First-principles data

zincblende MgTe
functional: DD-RSH-CAM with spin-orbit coupling
calculated band gap: 3.8 eV
expt.: band gap 3.5 eV (quoted in the Experimental column of Table 1)

AlSe (aluminum selenide) (R3m, no. 160)
functional: HSE06+D3
calculated band gap: 1.7 eV

As1 S2 (P2$_1$, no. 4)
functional: an optimally tuned hybrid with spin-orbit coupling
calculated band gap: 2.3 eV

sulvanite Cu$_3$VS$_4$
functional: HSE06
calculated band gap: 2.0 eV
expt.: optical gap 1.3 eV (at an unstated temperature, by infrared absorption)

Pm2Se5 (Cmcm)
functional: r²SCAN+rVV10
remark: 4f levels left out
calculated band gap: 0.0 eV

monoclinic Lu$_4$Al$_2$O$_9$
functional: r²SCAN0
calculated band gap: 6.9 eV

RbCuHfTe3 (P21/m)
functional: HSE06
calculated band gap: 0.7 eV

Fe1 P1 S1 (P2$_1$/c, no. 14)
functional: HSE06
calculated band gap: 1.2 eV
expt.: band gap 0.25 eV (arsenopyrite type, ceramic, thermal gap, from resistivity above 500 K, resistivity vs temperature)

alpha-WB
functional: r²SCAN
calculated band gap: 0.0 eV
expt.: band gap 0 eV (a metal, no gap)

Hf1 Nd1 O6 Sb1 (P312, no. 149)
functional: HSE06
remark: 4f levels left out
calculated band gap: 5.2 eV

Ag3 K1 Se1 Te1 (P$\bar{1}$, no. 2)
functional: r²SCAN+rVV10
calculated band gap: 0.3 eV

AgScS$_2$ (silver scandium sulfide) (R3m, no. 160)
functional: HSE06+D3
calculated band gap: 2.1 eV